Boltzmann equation in r²SCAN predicts that Mn₃GeO₈ (space group Pmmm) has a share of the lattice thermal conductivity that is tunnelling between modes at 300 K by the Boltzmann equation in r2SCAN of 0.98 % and a mean width of the phonons, as a share of their frequency, at 300 K by the Boltzmann equation in r2SCAN of 0.76 %.
Boltzmann equation in r²SCAN+rVV10 predicts that cristobalite-like germanium diselenide (space group I4̄2d) has a share of the lattice thermal conductivity that is tunnelling between modes at 300 K by the Boltzmann equation in r2SCAN of 2.00 %, a ratio of the best direction's lattice thermal conductivity to the worst's at 300 K by the Boltzmann equation in r2SCAN of 1.57, a lattice thermal conductivity in its worst direction at 300 K by the Boltzmann equation in r2SCAN of 3.02 W/(m K), a mean width of the phonons, as a share of their frequency, at 300 K by the Boltzmann equation in r2SCAN of 0.90 % and a mean lattice thermal conductivity in r2SCAN with dispersion forces at 300 K of 3.6 W/(m K).
Boltzmann equation in r²SCAN predicts that Zn₂Sc₂O₅ (space group R3m) has a share of the lattice thermal conductivity that is tunnelling between modes at 300 K by the Boltzmann equation in r2SCAN of 3.43 %, a ratio of the best direction's lattice thermal conductivity to the worst's at 300 K by the Boltzmann equation in r2SCAN of 1.45, a lattice thermal conductivity in its worst direction at 300 K by the Boltzmann equation in r2SCAN of 8.13 W/(m K), a mean width of the phonons, as a share of their frequency, in r2SCAN at 300 K of 2.6 % and a mean lattice thermal conductivity at 300 K by the Boltzmann equation in r2SCAN of 10.57 W/(m K).
Boltzmann equation in r²SCAN gives Ba6ZrO8 (space group Fm-3m) a share of the lattice thermal conductivity that is tunnelling between modes at 300 K by the Boltzmann equation in r2SCAN of 21.29 %, a ratio of the best direction's lattice thermal conductivity to the worst's at 300 K by the Boltzmann equation in r2SCAN of 1.00, a lattice thermal conductivity in r2SCAN at 300 K in the worst direction of 1.80 W/(m K), a mean width of the phonons, as a share of their frequency, at 300 K by the Boltzmann equation in r2SCAN of 6.32 % and a mean lattice thermal conductivity at 300 K by the Boltzmann equation in r2SCAN of 1.80 W/(m K).
Boltzmann equation in r²SCAN gives IrPTe (space group Pbca) a share of the lattice thermal conductivity that is tunnelling between modes at 300 K by the Boltzmann equation in r2SCAN of 0.00 %, a ratio of the best direction's lattice thermal conductivity to the worst's at 300 K by the Boltzmann equation in r2SCAN of 1.75, a lattice thermal conductivity in its worst direction at 300 K by the Boltzmann equation in r2SCAN of 16.97 W/(m K), a mean width of the phonons, as a share of their frequency, at 300 K by the Boltzmann equation in r2SCAN of 0.20 % and a mean lattice thermal conductivity in r2SCAN at 300 K of 24.7 W/(m K).
Boltzmann equation in r²SCAN gives CuAu₂TaTe₄ (space group P4̄2c) a share of the lattice thermal conductivity that is tunnelling between modes at 300 K by the Boltzmann equation in r2SCAN of 2.46 %, a ratio of the best direction's lattice thermal conductivity to the worst's at 300 K by the Boltzmann equation in r2SCAN of 1.06, a lattice thermal conductivity in its worst direction at 300 K by the Boltzmann equation in r2SCAN of 1.86 W/(m K), a mean width of the phonons, as a share of their frequency, at 300 K by the Boltzmann equation in r2SCAN of 2.88 % and a mean lattice thermal conductivity at 300 K by the Boltzmann equation in r2SCAN of 1.93 W/(m K).
Boltzmann equation in r²SCAN+rVV10 gives tungsten sulfoselenide (WSeS) (space group Pm) a share of the lattice thermal conductivity that is tunnelling between modes at 300 K by the Boltzmann equation in r2SCAN of 0.00 %, a ratio of the lattice thermal conductivity in r2SCAN with dispersion forces at 300 K in the best direction to that in the worst of 58.2, a lattice thermal conductivity in its worst direction at 300 K by the Boltzmann equation in r2SCAN of 1.39 W/(m K), a mean width of the phonons, as a share of their frequency, in r2SCAN with dispersion forces at 300 K of 0.2 % and a mean lattice thermal conductivity at 300 K by the Boltzmann equation in r2SCAN of 48.61 W/(m K).
Boltzmann equation in r²SCAN predicts that CdZnSb₃As (space group P4₁) has a share of the lattice thermal conductivity that is tunnelling between modes at 300 K by the Boltzmann equation in r2SCAN of 2.22 %, a ratio of the best direction's lattice thermal conductivity to the worst's at 300 K by the Boltzmann equation in r2SCAN of 1.29, a lattice thermal conductivity in its worst direction at 300 K by the Boltzmann equation in r2SCAN of 3.30 W/(m K), a mean width of the phonons, as a share of their frequency, at 300 K by the Boltzmann equation in r2SCAN of 1.53 % and a mean lattice thermal conductivity at 300 K by the Boltzmann equation in r2SCAN of 3.93 W/(m K).
Boltzmann equation in r²SCAN predicts that niobium iron antimonide half-Heusler has a share of the lattice thermal conductivity that is tunnelling between modes at 300 K by the Boltzmann equation in r2SCAN of 0.44 %, a ratio of the best direction's lattice thermal conductivity to the worst's at 300 K by the Boltzmann equation in r2SCAN of 1.00, a lattice thermal conductivity in its worst direction at 300 K by the Boltzmann equation in r2SCAN of 30.50 W/(m K), a mean width of the phonons, as a share of their frequency, at 300 K by the Boltzmann equation in r2SCAN of 0.48 % and a mean lattice thermal conductivity in r2SCAN at 300 K of 30.5 W/(m K). When it is measured, the thermal conductivity is 14 W/(m K) (polycrystal, 295 K, laser flash).
Boltzmann equation in r²SCAN gives CdBeO2 (space group I-42d) a share of the lattice thermal conductivity that is tunnelling between modes at 300 K by the Boltzmann equation in r2SCAN of 4.30 %, a ratio of the best direction's lattice thermal conductivity to the worst's at 300 K by the Boltzmann equation in r2SCAN of 1.10, a lattice thermal conductivity in its worst direction at 300 K by the Boltzmann equation in r2SCAN of 8.19 W/(m K), a mean width of the phonons, as a share of their frequency, at 300 K by the Boltzmann equation in r2SCAN of 1.71 % and a mean lattice thermal conductivity in r2SCAN at 300 K of 8.7 W/(m K).
Boltzmann equation in r²SCAN+rVV10 predicts that YGeSbTe4 (space group P21/m) has a share of the lattice thermal conductivity that is tunnelling between modes at 300 K by the Boltzmann equation in r2SCAN of 5.00 %, a ratio of the best direction's lattice thermal conductivity to the worst's at 300 K by the Boltzmann equation in r2SCAN of 3.77, a lattice thermal conductivity in its worst direction at 300 K by the Boltzmann equation in r2SCAN of 0.80 W/(m K), a mean width of the phonons, as a share of their frequency, at 300 K by the Boltzmann equation in r2SCAN of 1.40 % and a mean lattice thermal conductivity at 300 K by the Boltzmann equation in r2SCAN of 2.17 W/(m K).
Boltzmann equation in r²SCAN predicts that tetragonal zircon BVO has a share of the lattice thermal conductivity that is tunnelling between modes at 300 K by the Boltzmann equation in r2SCAN of 23.21 %, a ratio of the best direction's lattice thermal conductivity to the worst's at 300 K by the Boltzmann equation in r2SCAN of 1.56, a lattice thermal conductivity in its worst direction at 300 K by the Boltzmann equation in r2SCAN of 1.60 W/(m K), a mean width of the phonons, as a share of their frequency, at 300 K by the Boltzmann equation in r2SCAN of 6.48 % and a mean lattice thermal conductivity in r2SCAN at 300 K of 1.9 W/(m K). Experiment gives BiVO4 (C2/c) a thermal conductivity of 1.74 W/(m K) (polycrystal, 96% dense, 295 K, laser flash diffusivity with DSC heat capacity).
Boltzmann equation in r²SCAN+rVV10 predicts that Cs₂Ag₂Cu₂TaVTe₈ (space group P1) has a share of the lattice thermal conductivity that is tunnelling between modes at 300 K by the Boltzmann equation in r2SCAN of 19.00 %, a ratio of the best direction's lattice thermal conductivity to the worst's at 300 K by the Boltzmann equation in r2SCAN of 1.94, a lattice thermal conductivity in its worst direction at 300 K by the Boltzmann equation in r2SCAN of 0.24 W/(m K), a mean width of the phonons, as a share of their frequency, at 300 K by the Boltzmann equation in r2SCAN of 3.10 % and a mean lattice thermal conductivity in r2SCAN with dispersion forces at 300 K of 0.38 W/(m K).
Boltzmann equation in r²SCAN gives Dy3GaO6 (space group Cmc21) a share of the lattice thermal conductivity that is tunnelling between modes at 300 K by the Boltzmann equation in r2SCAN of 6.00 %, a ratio of the best direction's lattice thermal conductivity to the worst's at 300 K by the Boltzmann equation in r2SCAN of 1.49, a lattice thermal conductivity in its worst direction at 300 K by the Boltzmann equation in r2SCAN of 4.91 W/(m K), a mean width of the phonons, as a share of their frequency, at 300 K by the Boltzmann equation in r2SCAN of 1.80 % and a mean lattice thermal conductivity in r2SCAN at 300 K of 6 W/(m K).
Boltzmann equation in r²SCAN+rVV10 gives Ag₃CuSi₂Te₆ (space group P1) a share of the lattice thermal conductivity that is tunnelling between modes at 300 K by the Boltzmann equation in r2SCAN of 21.75 %, a ratio of the best direction's lattice thermal conductivity to the worst's at 300 K by the Boltzmann equation in r2SCAN of 1.25, a lattice thermal conductivity in its worst direction at 300 K by the Boltzmann equation in r2SCAN of 0.48 W/(m K), a mean width of the phonons, as a share of their frequency, at 300 K by the Boltzmann equation in r2SCAN of 5.71 % and a mean lattice thermal conductivity at 300 K by the Boltzmann equation in r2SCAN of 0.55 W/(m K).
Boltzmann equation in r²SCAN gives ZnO (space group P42/mnm) a share of the lattice thermal conductivity that is tunnelling between modes at 300 K by the Boltzmann equation in r2SCAN of 0.76 %, a ratio of the best direction's lattice thermal conductivity to the worst's at 300 K by the Boltzmann equation in r2SCAN of 1.17, a lattice thermal conductivity in its worst direction at 300 K by the Boltzmann equation in r2SCAN of 24.42 W/(m K), a mean width of the phonons, as a share of their frequency, at 300 K by the Boltzmann equation in r2SCAN of 1.55 % and a mean lattice thermal conductivity at 300 K by the Boltzmann equation in r2SCAN of 25.83 W/(m K). Experiment gives ZnO (hexagonal, P63mc) a thermal conductivity of 54 W/(m K) (300 K, mean over crystal axes).
Boltzmann equation in r²SCAN predicts that B8 barium oxide has a share of the lattice thermal conductivity that is tunnelling between modes at 300 K by the Boltzmann equation in r2SCAN of 4.22 %, a ratio of the best direction's lattice thermal conductivity to the worst's at 300 K by the Boltzmann equation in r2SCAN of 1.18, a lattice thermal conductivity in its worst direction at 300 K by the Boltzmann equation in r2SCAN of 4.23 W/(m K), a mean width of the phonons, as a share of their frequency, in r2SCAN at 300 K of 4.2 % and a mean lattice thermal conductivity at 300 K by the Boltzmann equation in r2SCAN of 4.48 W/(m K). As measured, BaO (Fm-3m) has a thermal conductivity of 2.3 W/(m K) (300 K).
Boltzmann equation in r²SCAN predicts that BaNd₂PdO₅ (space group P4/mbm) has a share of the lattice thermal conductivity that is tunnelling between modes at 300 K by the Boltzmann equation in r2SCAN of 13.57 %, a ratio of the best direction's lattice thermal conductivity to the worst's at 300 K by the Boltzmann equation in r2SCAN of 1.08, a lattice thermal conductivity in r2SCAN at 300 K in the worst direction of 3.00 W/(m K), a mean width of the phonons, as a share of their frequency, at 300 K by the Boltzmann equation in r2SCAN of 2.77 % and a mean lattice thermal conductivity at 300 K by the Boltzmann equation in r2SCAN of 3.05 W/(m K).
Boltzmann equation in r²SCAN predicts that NaTaO₂ (space group P6₃/mmc) has a share of the lattice thermal conductivity that is tunnelling between modes at 300 K by the Boltzmann equation in r2SCAN of 0.00 %, a ratio of the best direction's lattice thermal conductivity to the worst's at 300 K by the Boltzmann equation in r2SCAN of 11.63, a lattice thermal conductivity in its worst direction at 300 K by the Boltzmann equation in r2SCAN of 5.60 W/(m K), a mean width of the phonons, as a share of their frequency, at 300 K by the Boltzmann equation in r2SCAN of 0.90 % and a mean lattice thermal conductivity in r2SCAN at 300 K of 45.3 W/(m K).
Boltzmann equation in r²SCAN gives HgCd₃GeTe₆ (space group P4̄2₁m) a share of the lattice thermal conductivity that is tunnelling between modes at 300 K by the Boltzmann equation in r2SCAN of 8.66 %, a ratio of the best direction's lattice thermal conductivity to the worst's at 300 K by the Boltzmann equation in r2SCAN of 1.15, a lattice thermal conductivity in its worst direction at 300 K by the Boltzmann equation in r2SCAN of 1.06 W/(m K), a mean width of the phonons, as a share of their frequency, at 300 K by the Boltzmann equation in r2SCAN of 2.90 % and a mean lattice thermal conductivity in r2SCAN at 300 K of 1.17 W/(m K).
Boltzmann equation in r²SCAN gives CaTiTa₃V₂Co₂Ru₄Sb₇ (space group R3m) a share of the lattice thermal conductivity that is tunnelling between modes at 300 K by the Boltzmann equation in r2SCAN of 2.63 %, a ratio of the lattice thermal conductivity in r2SCAN at 300 K in the best direction to that in the worst of 3.4, a lattice thermal conductivity in r2SCAN at 300 K in the worst direction of 2.60 W/(m K), a mean width of the phonons, as a share of their frequency, in r2SCAN at 300 K of 0.6 % and a mean lattice thermal conductivity at 300 K by the Boltzmann equation in r2SCAN of 6.78 W/(m K).
Boltzmann equation in r²SCAN gives Ca₆ZrO₈ (space group Fm3̄m) a share of the lattice thermal conductivity that is tunnelling between modes at 300 K by the Boltzmann equation in r2SCAN of 5.56 %, a ratio of the best direction's lattice thermal conductivity to the worst's at 300 K by the Boltzmann equation in r2SCAN of 1.00, a lattice thermal conductivity in its worst direction at 300 K by the Boltzmann equation in r2SCAN of 7.47 W/(m K), a mean width of the phonons, as a share of their frequency, in r2SCAN at 300 K of 1.9 % and a mean lattice thermal conductivity in r2SCAN at 300 K of 7.47 W/(m K).
Boltzmann equation in r²SCAN+rVV10 predicts that TaNbSiTe₄ (space group P2₁) has a share of the lattice thermal conductivity that is tunnelling between modes at 300 K by the Boltzmann equation in r2SCAN of 1.00 %, a ratio of the lattice thermal conductivity in r2SCAN with dispersion forces at 300 K in the best direction to that in the worst of 13.9, a lattice thermal conductivity in its worst direction at 300 K by the Boltzmann equation in r2SCAN of 1.28 W/(m K), a mean width of the phonons, as a share of their frequency, in r2SCAN with dispersion forces at 300 K of 0.7 % and a mean lattice thermal conductivity at 300 K by the Boltzmann equation in r2SCAN of 11.93 W/(m K).
Boltzmann equation in r²SCAN gives RhBO3 (space group P6322) a share of the lattice thermal conductivity that is tunnelling between modes at 300 K by the Boltzmann equation in r2SCAN of 0.00 %, a ratio of the best direction's lattice thermal conductivity to the worst's at 300 K by the Boltzmann equation in r2SCAN of 1.04, a lattice thermal conductivity in its worst direction at 300 K by the Boltzmann equation in r2SCAN of 44.65 W/(m K), a mean width of the phonons, as a share of their frequency, at 300 K by the Boltzmann equation in r2SCAN of 0.60 % and a mean lattice thermal conductivity at 300 K by the Boltzmann equation in r2SCAN of 45.30 W/(m K).